Calculated properties

Formula; Space group; System; Functional; Remark; Result; measured
polar orthorhombic ZrO2 (space group 29) with a cation-site Ge fraction of 6.25%; -; (001) film, +2% biaxial strain, one Zr30Ge2O64 SQS; GGA-PBEsol; not checked against measurements; "lattice constant a 5.385 Å; lattice constant b 5.133 Å; lattice constant c 4.999 Å"; -
wurtzite-structure ZnO with 16.7% of its cation sites occupied by Mg; -; (0001) film, -2% biaxial strain, one Zn40Mg8O48 SQS; DFT-LDA; not checked against measurements; "lattice constant a 3.131 Å; lattice constant c 5.243 Å"; -
rutile TiO2 supercell (8 formula units) containing 1 oxygen vacancy and 2 Al substituting for Ti; -; (101) film held at 50% of the full epitaxial strain for a RuO2 substrate, most favorable configuration found, space group P1, ideal rutile coordinate system; r²SCAN+rVV10; not checked against measurements; "lattice constant a 4.550 Å; lattice constant b 4.501 Å; lattice constant c 2.957 Å; volume per formula unit 30.27 Å³; largest deviation of a cell angle from 90° 1.7 degrees"; -
Ca and Nb co-doped wurtzite GaN (16.7% and 8.33% of cation sites, respectively); -; 0 GPa, Ga36Ca8Nb4N48 quasirandom supercell, single configuration; DFT-LDA; not checked against measurements; "lattice constant a 3.274 Å; lattice constant c 5.227 Å"; -
polar orthorhombic HfO2 (space group Pca2_1) with 12.5% of the cations replaced by Lu and 12.5% by Nb; -; 0 GPa, Hf24Lu4Nb4O64 quasirandom supercell, single configuration; DFT-LDA; not checked against measurements; "lattice constant a 5.187 Å; lattice constant b 4.982 Å; lattice constant c 5.007 Å"; -
layered hexagonal AlN alloyed with In (8.33% of the cation sublattice), flat layers imposed; -; εxx = εyy = +3% referred to the wurtzite phase's (0001) plane, one SQS realization, Al44In4N48; DFT-LDA; not checked against measurements; "lattice constant a 3.215 Å; lattice constant c 4.323 Å"; -
wz-AlN with Sc on 25% of all cation sites, ordered into alternate cation layers along c; -; no external stress, supercell composition Al36Sc12N48; r²SCAN+rVV10; -; "lattice constant a 3.213 Å; lattice constant c 5.046 Å"; -
polar orthorhombic Hf0.5Zr0.5O2 (space group 29) with a cation-site Si fraction of 6.25%; -; (001) film, -3% biaxial strain, one Hf15Zr15Si2O64 SQS; r²SCAN+rVV10; not checked against measurements; "lattice constant a 5.135 Å; lattice constant b 4.872 Å; lattice constant c 5.146 Å"; -
anatase-type TiO2 with Ti-site co-doping by 1 Y and 1 Sb per 8 formula units; -; relaxed to zero stress, lowest-energy configuration sampled, SG P1, axes as in ideal anatase, a ≤ b; r²SCAN+rVV10; not checked against measurements; "lattice constant a 3.785 Å; lattice constant b 3.840 Å; lattice constant c 10.113 Å; volume per formula unit 36.76 Å³; largest deviation of a cell angle from 90° 0.5 degrees"; -
YCd3; Fm-3m; -; r²SCAN; -; lattice constant a 7.131 Å; a = 7.412 Å (diffraction)
layered hexagonal phase of GaN with silicon on 6.25% of the cation sites and a compensating cation-vacancy concentration of 2.08% of those sites, constrained to stay flat; -; 0 GPa, Ga44Si3N48 quasirandom supercell, single configuration; GGA-PBEsol; not checked against measurements; "lattice constant a 3.285 Å; lattice constant c 4.716 Å"; -
gallium-doped TiO2 anatase with interstitial lithium (2 Ga in place of Ti and 2 Li_int in 8 formula units); -; lowest-energy configuration in the search, zero-stress geometry, symmetry P-1, a ≤ b along the parent anatase axes; DFT-LDA; not checked against measurements; "lattice constant a 3.760 Å; lattice constant b 3.837 Å; lattice constant c 9.343 Å; volume per formula unit 33.70 Å³; largest deviation of a cell angle from 90° 0.2 degrees"; -
Mg and Sn co-doped wurtzite AlN (16.7% and 16.7% of cation sites, respectively); -; 0 GPa, Al32Mg8Sn8N48 quasirandom supercell, single configuration; DFT-LDA; not checked against measurements; "lattice constant a 3.190 Å; lattice constant c 5.104 Å"; -
perovskite-type LaGaO3; -; Pnma structure fully optimized at 0 GPa, pseudocubic axes chosen so that a ≤ b ≤ c; GGA-PBEsol; -; "lattice constant a 3.887 Å; lattice constant b 3.891 Å; lattice constant c 3.891 Å; volume per formula unit 58.83 Å³"; -
Al/F co-substituted polar orthorhombic ZrO2, Al at 12.5% of the cation sublattice and F at 6.25% of the anion sublattice; -; 0 GPa, Zr28Al4O60F4 quasirandom supercell, single configuration; r²SCAN; "not checked against measurements; the polar phase is strongly distorted; a more distorted form of the stress-free polar phase is lower"; "lattice constant a 5.347 Å; lattice constant b 5.013 Å; lattice constant c 5.087 Å"; -
rutile TiO2 with 1 Ti replaced by Ge in a supercell of 8 formula units; -; C2/m phase in a (001) film, misfit strain um = -2%, referred to ideal rutile axes a ≤ b; r²SCAN+rVV10; not checked against measurements; "lattice constant a 4.473 Å; lattice constant b 4.473 Å; lattice constant c 2.986 Å; volume per formula unit 29.87 Å³; largest deviation of a cell angle from 90° 0.2 degrees"; -
o-Hf0.5Zr0.5O2 (Pca2₁, polar); -; (011) film, -2% biaxial strain, one Hf16Zr16O64 SQS; DFT-LDA; not checked against measurements; "lattice constant a 5.094 Å; lattice constant b 5.006 Å; lattice constant c 5.007 Å"; -
Sr-substituted polar orthorhombic HfO2 with Sr on 6.25% of cation sites and 3.12% of the O sites vacant to compensate it; -; 0 GPa, Hf30Sr2O62 quasirandom supercell, single configuration; r²SCAN; not checked against measurements; "lattice constant a 5.274 Å; lattice constant b 5.036 Å; lattice constant c 5.110 Å"; -
polar orthorhombic Hf0.5Zr0.5O2 (space group Pca2_1) with 6.25% of the cations replaced by La and 6.25% by Ta; -; 0 GPa, Hf14Zr14La2Ta2O64 quasirandom supercell, single configuration; r²SCAN; not checked against measurements; "lattice constant a 5.291 Å; lattice constant b 5.089 Å; lattice constant c 5.113 Å"; -
Sr and Zr co-doped wurtzite GaN (12.5% and 12.5% of cation sites, respectively); -; 0 GPa, Ga36Sr6Zr6N48 quasirandom supercell, single configuration; GGA-PBEsol; not checked against measurements; "lattice constant a 3.336 Å; lattice constant c 5.318 Å"; -
layered hexagonal Ga0.75Sc0.25N alloyed with La (8.33% of the cation sublattice), flat layers imposed; -; 0 GPa, Ga32Sc12La4N48 quasirandom supercell, single configuration; GGA-PBEsol; not checked against measurements; "lattice constant a 3.495 Å; lattice constant c 4.663 Å"; -
wurtzite AlN with Gd on 8.33% of the cation sites; -; stress-free, one quasi-random Al44Gd4N48 cell; r²SCAN; not checked against measurements; "lattice constant a 3.173 Å; lattice constant c 5.043 Å"; -
zinc blende Al0.67Sc0.33N with Mg on 2.08% of the cation sites and Ti on 2.08% of the cation sites; -; stress-free, one quasi-random Al30Sc16TiMgN48 cell; r²SCAN; not checked against measurements; lattice constant a 4.549 Å; -
sphalerite-structure AlN:(Ca,V) with 4.17 at.% Ca and 2.08 at.% V relative to all cations; -; 0 GPa, Al45Ca2VN48 quasirandom supercell, single configuration; GGA-PBEsol; not checked against measurements; lattice constant a 4.413 Å; -
carbon (C); Fd-3m; under a sustained equitriaxial tensile stress of 2 GPa; r²SCAN; -; lattice constant a 3.564 Å; C (diamond, Fd-3m) at ambient pressure: a = 3.56 Å
rutile TiO2 supercell (8 formula units) containing 1 oxygen vacancy and 2 Al substituting for Ti; -; most energetically favorable configuration examined, (101) film with +2% biaxial misfit strain, symmetry P1, ideal rutile parent-cell axes; DFT-LDA; not checked against measurements; "lattice constant a 4.554 Å; lattice constant b 4.594 Å; lattice constant c 2.914 Å; volume per formula unit 30.46 Å³; largest deviation of a cell angle from 90° 1.8 degrees"; -
wurtzite Al0.75Sc0.25N with Si on 6.25% of the cation sites and compensating vacancies on 2.08% of the cation sites; -; (0001) film at +1% biaxial strain, one quasi-random Al32Sc12Si3N48 cell; r²SCAN; not checked against measurements; "lattice constant a 3.248 Å; lattice constant c 4.956 Å"; -
PdSbTe; P213; -; r²SCAN; -; lattice constant a 6.611 Å; a = 6.536 Å (diffraction)
HfV2H4; I41/a; -; r²SCAN; -; "lattice constant a 5.393 Å; lattice constant c 7.795 Å"; -
wurtzite AlN doped with B (25% of all cation sites), with the dopants filling adjacent c-planes in sequence; -; no external stress, supercell composition Al36B12N48; GGA-PBEsol; not checked against measurements; "lattice constant a 3.100 Å; lattice constant c 4.732 Å"; -
layered hexagonal (held flat) GaN with Zn on 16.7% of the cation sites and Si on 16.7% of the cation sites; -; stress-free, one quasi-random Ga32Zn8Si8N48 cell; GGA-PBEsol; not checked against measurements; "lattice constant a 3.281 Å; lattice constant c 4.660 Å"; -
layered hexagonal AlN alloyed with B (12.5% of the cation sublattice), flat layers imposed; -; 0 GPa, Al42B6N48 quasirandom supercell, single configuration; GGA-PBEsol; not checked against measurements; "lattice constant a 3.168 Å; lattice constant c 4.393 Å"; -